compound  symmetry  case  experimental value  method  remark  result
3R-WS2  R3m  sheet, 2 layers  -  r²SCAN+rVV10  doubtful  electron affinity χ 3.91 eV
WVS3Se  P3m1  tellurium atom occupying a selenium lattice site, 1 in 4  -  DFT-LDA  -  mean density of states in a window of roughly ±0.4 eV centred on EF 0.390 states/eV per atom; spin polarization near the Fermi level -9.49 %; net spin magnetisation per cell 2.316 μ_B; max. atomic spin moment ms 0.485 μ_B
(100)-oriented WMo3N2 surface  Imm2  4.2 Å film  -  GGA-PBE  -  average nearest-neighbor distance 2.098 angstrom; slab thickness between the outermost nuclei 2.533 angstrom; minimum nearest-neighbour distance 2.066 angstrom
Bi2InSbTe6  Cm  2D slab, 1 layer  -  PET-OMat-S+D3(BJ) (machine-learned potential)  -  cleaving energy 0.40 J/m2
Hf3W3C5  Cm  neutral carbon vacancy defect (site 2 of 3), 33-atom cell  -  GGA-PBE  -  mean density of states in a window of roughly ±0.4 eV centred on EF 0.349 states/eV per atom
NaLaZr2O6  Imm2  -  -  SevenNet-0 (machine-learned potential)  -  formation energy per atom -3.16 eV per atom
Sr2ZrTiO6  P4/mmm  -  -  r²SCAN  -  formation energy per atom -3.53 eV per atom
(010)-oriented strontium magnesium fluoride surface  Cmc2_1  14.7 Å film  -  PBE0@PBE  -  VBM depth below vacuum 10.16 eV
RbAgO  I4/mmm  lead atom occupying a silver lattice site, 1 in 12  -  GGA-PBEsol  doubtful: the moment doesn't fit the electron count, so bands are partly filled on this k-mesh  net spin magnetisation per cell 0.754 μ_B; max. atomic spin moment ms 0.144 μ_B
NbMoS3Se  Cm  -  -  PBE+D3(BJ)  -  V/N 18.3 Å³ per atom
NaLaO2  -  (110) film, about 8 Å thick, with Dy for the outermost La  -  GGA-PBE  -  average nearest-neighbor distance 2.254 angstrom; thickness t measured between outermost atomic centres 6.614 angstrom; dNN between a substituted site and the rest of the film 2.143 angstrom
(110)-oriented zincblende silicon carbide surface  -  4.6 Å film, hydrogen-capped  -  GGA-PBE  -  VBM depth below vacuum 5.24 eV
(110)-oriented β-yttrium disilicate surface  -  10.7 Å film  -  HSE06@PBE  -  electron affinity χ 1.71 eV
(010)-oriented HfTiSi2 surface  P2_1/m  5.5 Å film  -  DFT-LDA  -  average nearest-neighbor distance 2.462 angstrom; slab thickness between the outermost nuclei 3.895 angstrom; minimum nearest-neighbour distance 2.362 angstrom
(11-20)-oriented SrCdAlSi2 surface  P3m1  6.5 Å film  -  GGA-PBE  -  average nearest-neighbor distance 2.614 angstrom; slab thickness between the outermost nuclei 5.182 angstrom; minimum nearest-neighbour distance 2.458 angstrom
3R-niobium disulfide  R3m  2D slab, 3 layers  -  GGA-PBE  -  E_vac − EF 6.07 eV
HfGe2  Cmcm  -  volume 18.03 Å³/atom (diffraction)  GGA-PBEsol  -  V/N 17.5 Å³ per atom
Bi2ScTiO6  R3  -  -  r²SCAN  -  calculated energy gap 0.00 eV
(110)-oriented zincblende mercury telluride surface  -  7.1 Å film  bulk HgTe (F-43m): band gap 0 eV (a semimetal, at an unstated temperature)  SCAN  -  calculated energy gap 0.71 eV
PdSi  P213  -  -  GGA-PBEsol  -  mean density of states in a window of roughly ±0.2 eV centred on EF 0.330 states/eV per atom
Zr2AlAsTe2  P-4m2  -  -  rSCAN  -  mean density of states in a window of roughly ±0.4 eV centred on EF 0.200 states/eV per atom
Na6SbBi  P-6m2  neutral sodium self-interstitial, 24-atom cell, from the pure elements  -  PBE+D4  doubtful: it includes the strain energy of another functional's geometry  formation enthalpy 0.52 eV
Zr5Al2C3  C2/m  nitrogen atom occupying a carbon lattice site (site 2 of 2), 1 in 9  -  SevenNet-0 (machine-learned potential)  -  substitution energy E_sub -1.83 eV
GaAl2Sb3  P3m1  -  -  GGA-PBEsol  -  a-axis lattice constant 4.345 angstrom; cell parameter along the c axis 10.63 angstrom; calculated density 4.672 g/cm^3; average nearest-neighbor distance 2.656 angstrom; minimum nearest-neighbour distance 2.647 angstrom